A two-dimensional structure of CdCl2-type cobaltous chloride (4 layers) was studied in DFT-LDA, where its work function equals 5.8 eV.
The (112̄0) face of Al₂PAs (space group R3m) (11.8 Å film) was studied in RPBE (remark: doubtful: it includes the strain energy of another functional's geometry), where its surface energy equals 0.7 J/m2.
Within EAM (force field), W3Mo4 (space group C2/m) is found to have a lowest optical phonon at the zone centre (negative if imaginary) of 139.7 cm⁻¹.
Within GGA-PBEsol, the point defect Al_Pb in BaPbZr₂O₆ (space group Pmm2) (1 in 4) is found to have a lattice constant a of 4.211 Å, a lattice constant b of 8.307 Å, a lattice constant c of 4.200 Å, a mean distance from the doped site to its 4 nearest neighbours of 1.824 Å and a change in volume per atom of 0.575 %.
Within r²SCAN, HfTa₂ZrSi₄ (space group Pmm2) is found to have a lattice constant a of 3.041 Å, a lattice constant b of 8.506 Å and a lattice constant c of 5.220 Å.
The (001) surface of bcc Fe (space group Im-3m) (9.9 Å film) was studied in GGA-PBEsol, where its net moment equals 2.5 μB/atom.
TaNbBi₂ (space group Pc) was studied in GGA-PBE, where its energy of formation equals 0.4 eV/atom.
cristobalite silicon(IV) oxide (space group P4₁2₁2) was studied in SevenNet-0 (machine-learned potential), where its volume equals 15 Å³/atom. When it is measured, the volume is 14.40 Å³/atom (338 K, diffraction).
The point defect As_Se (site 3 of 3) in NbWSe₃Te (space group P3m1) (under -1% of biaxial strain in the (0001) plane, 1 in 12) was studied in rev-vdW-DF2, where its lattice constant a equals 3.401 Å, its lattice constant c equals 13.06 Å, its mean distance from the doped site to its 3 nearest neighbours equals 2.537 Å and its change in volume per atom equals -0.950 %.
Within LAK, the (100) face of B₃NP₂ (space group Imm2) (7.5 Å film) is found to have an electron affinity of 4.5 eV.
Within PBE+rVV10L+U, GeCrTe₃ (space group R3̄) is found to have a net moment of 0.6 μB/atom. Measurements on it find a net moment of 0.6 μB/atom (roughly, at 2 K, by SQUID magnetometry, on a single crystal).
Within SCAN, the (010) face of Ge₄Si₃C (space group Cm) (9.4 Å film) is found to have a computed smallest direct gap of 0.398 eV.
Within PET-MAD-S 1.6 (machine-learned potential), the point defect Se_Mo⁰ in TaMoS₂Se₂ (space group P3m1) (24-atom cell, from the pure elements) (remark: doubtful: it includes the strain energy of another functional's geometry) is found to have a defect formation energy of 5.6 eV.
Within MACE-MPA-0 (machine-learned potential), the (0001) face of β-trigermanium tetranitride (7.7 Å film) is found to have a surface energy of 1.8 J/m2.
Within GGA-PBE, the point defect V_Mo⁰ in MoAl₅ (space group P1̄) (36-atom cell, Mo-rich) is found to have a defect formation energy of 2.9 eV.
ScInN₂ (space group R3m) was studied in GGA-PBE, where its mean electron mass equals 0.21 m_e.